At the r2SCAN+rVV10 level, SO2 (sulfurous anhydride) in P41212, tetragonal shows a total magnetic moment per atom of 0.00 Bohr magnetons per atom.
According to PET-OMAD, anharmonic (SCPH) (on a structure that the potential relaxed and DFT didn't), TlInCl2 in Fm-3m (temperature: 300) has a lowest static phonon frequency in the supercell at 300 K (SCPH, machine-learned potential) of 6 cm^-1, a static ω of the softest cell-doubling phonon (T = 300 K, SCPH, ML potential) of 6 cm^-1, a static-limit frequency of the softest q = 0 optical phonon (if polar) at 300 K from SCPH with a machine-learned force field of 41 cm^-1, an anharmonicity metric σA (MLFF-based SCPH, T = 300 K) of 0.60 and a SCPH phonon free energy at 300 K using a machine learning interatomic potential of -97.7 meV/atom.
At the DFT-PBEsol level, alpha-germanium(II) sulfide shows a total magnetic moment per atom of 0.00 Bohr magnetons per atom.
According to r2SCAN+rVV10, CsH2PO4 in P21 has a cell volume per atom of 14.1 Å3/atom. As measured, it has a volume of 14.64 Å³/atom (diffraction).
At the DFT-PBE level, Cs2 Pb1 Se2 in C2/c, monoclinic shows a D_calc of 4.65 g cm⁻³, an E_hull (compound itself excluded from the hull) of -34 meV/atom and an E_coh per atom of 2.83 eV per atom.
According to DFT-HSE06, Ag2 Cu1 Rb1 Te2 in C2/m, monoclinic has a calculated Eg (direct) of 1.13 eV.
At the DFT-r2SCAN level, C2 Tb1 W1 in Pnma, orthorhombic shows a cell volume per atom of 13.1 Å3/atom.
According to r2SCAN+rVV10, KAlH2F2 in P4/mmm has a formation energy from the elements of -1.93 eV per atom.
According to rev-vdW-DF2, Cl2 F2 Hf1 in P2/c, monoclinic has a cell volume per atom of 23.1 Å3/atom.
At the r2SCAN with independent particles and HSE06's gap level, cubic perovskite AgMgF3 shows an IPA optical dielectric constant of 2.46, a constringence of 61.4, a difference in optical absorption threshold between polarizations of 0.00 eV and an abs. coeff. (589 nm) of 0.00 per μm.
According to DFT-PBEsol, Ca1 In1 Mg1 in P-62m, hexagonal has a cell volume per atom of 26.1 Å3/atom.
At the LDA against the same mixture level, ordered Rb0.5K0.5Sn2 in Cm, monoclinic (compare: mixture) shows a ΔE_LDA vs. competing-phase mixture of -1 meV/atom.
At the G0W0 from r2SCAN, before the exciton level, Ba2 Ga1 O6 Sb1 in Fm-3m, cubic shows a calculated G₀W₀ quasiparticle gap (excitonic effects neglected) of 2.56 eV.
According to r2SCAN+rVV10, Ag3 As2 Cs1 Rb2 in R-3m, rhombohedral has a calculated Kane parameter Ep for the transition across the lowest direct bandgap of 3.17 eV and a calculated blueshift of the optical absorption onset from the electronic band gap of 0.04 eV.
At the DFT-r2SCAN level, YCoO3 in Pnma shows a cell volume per atom of 10.2 Å3/atom.
At the DFT-HSE06 level, Rb1 S1 Tl1 in P3m1, trigonal shows a calculated E_gap of 2.21 eV.
According to DFT-r2SCAN, As2 Mg6 O21 V4 in C2, monoclinic has an optical dielectric constant of 3.65, a minimum optical vibrational frequency of 48 cm^-1, a maximum zone-center phonon frequency with LO-TO splitting of 1038 cm^-1 and an inverse effective dielectric constant (1/ε∞ − 1/ε_0) of 0.239.
At the r2SCAN+rVV10 level, Te5 Zn4 in C2, monoclinic shows a formation energy from the elements of -0.41 eV per atom.
At the DFT-HSE06 level, BaSn2P2 in R-3m shows a calculated Eg (direct) of 0.19 eV.
According to r2SCAN+rVV10, Bi5 Hg2 Li3 Na2 in I4mm, tetragonal has a cell volume per atom of 25.3 Å3/atom.
At the DFT-HSE06 level, Hf2 Li1 N3 in Cmcm, orthorhombic shows a cell volume per atom of 13.5 Å3/atom.
According to r2SCAN+U+V (U and V by linear response), I1 Mn1 Sb1 Te2 in P3m1, trigonal (element: Mn) has a highest r2SCAN+U+V on-site magnetic moment of 4.68 Bohr magnetons.
According to DFT-r2SCAN, Ge3 Lu1 O9 Rb3 in C2, monoclinic has a total magnetic moment per atom of 0.00 Bohr magnetons per atom.
At the r2SCAN+rVV10 level, As1 Lu4 Nb3 O16 in P-4, tetragonal shows a formation energy from the elements of -3.27 eV per atom.